First-principles data

Ni4AuCuSn2 (space group R-3m) by revPBE → atomic volume 14.6 Å^3/atom
ZrTi2FeNi2 (space group P2_1/m, no. 11), -1% biaxial strain in the (001) plane by GGA-PBEsol → atomic volume 13.8 Å^3/atom
Hg2SnSe4 (space group I-4, no. 82), -2% biaxial strain in the (001) plane by MACE-MPA-0+D3(BJ) (machine-learned potential) → atomic volume 27.8 Å^3/atom; vs lab value: unstrained Hg2SnSe4 (I-4): volume = 27.55 Å³/atom (diffraction)
Ga4SbAs3 (space group I-42m, no. 121) by GGA-PBE → atomic volume 25.3 Å^3/atom
CsCl-type MgAu, at 12 GPa by GGA-PBE → atomic volume 16.2 Å^3/atom; vs lab value: MgAu (Pm-3m) at ambient pressure: volume = 17.48 Å³/atom (diffraction)
BaSrZr2O6 (space group Amm2, no. 38), -0.5% biaxial strain in the (001) plane by rigid-ion Morse (force field) (remark: doubtful) → atomic volume 14.5 Å^3/atom
Pb2TiMoO6 (space group I4/m, no. 87) by vdW-DF2 → atomic volume 13.6 Å^3/atom
Sn3GeSi2N8 (space group Pm, no. 6) by GGA-PBE → atomic volume 14.0 Å^3/atom
3R-calcium digermanide (space group R-3m, no. 166) by LDA → atomic volume 22.7 Å^3/atom
Sr2GeMnO6 (space group P-3m1, no. 164) by GGA-PBEsol (remark: not the ground state) → atomic volume 12.4 Å^3/atom
Cu2O (space group Pn-3m) by revPBE → atomic volume 13.6 Å^3/atom; vs lab value: volume = 12.96 Å³/atom (diffraction)
InAlPAs (space group Pmm2, no. 25), -4.5% biaxial strain in the (001) plane by SevenNet-l3i5 (machine-learned potential) → atomic volume 23.7 Å^3/atom
ZrSiTe (space group P4/nmm) by PBE+D3(BJ) → atomic volume 20.5 Å^3/atom; vs lab value: volume = 21.66 Å³/atom (295 K, diffraction)
Li2CdMn3O8 (space group R-3m) by MACE-MPA-0 (machine-learned potential) → atomic volume 11.8 Å^3/atom
In2AuAlSb4 (space group P-4m2, no. 115) by MACE-MPA-0 (machine-learned potential) → atomic volume 32.9 Å^3/atom
NbHf2C2N (space group P3m1, no. 156) by r²SCAN → atomic volume 11.9 Å^3/atom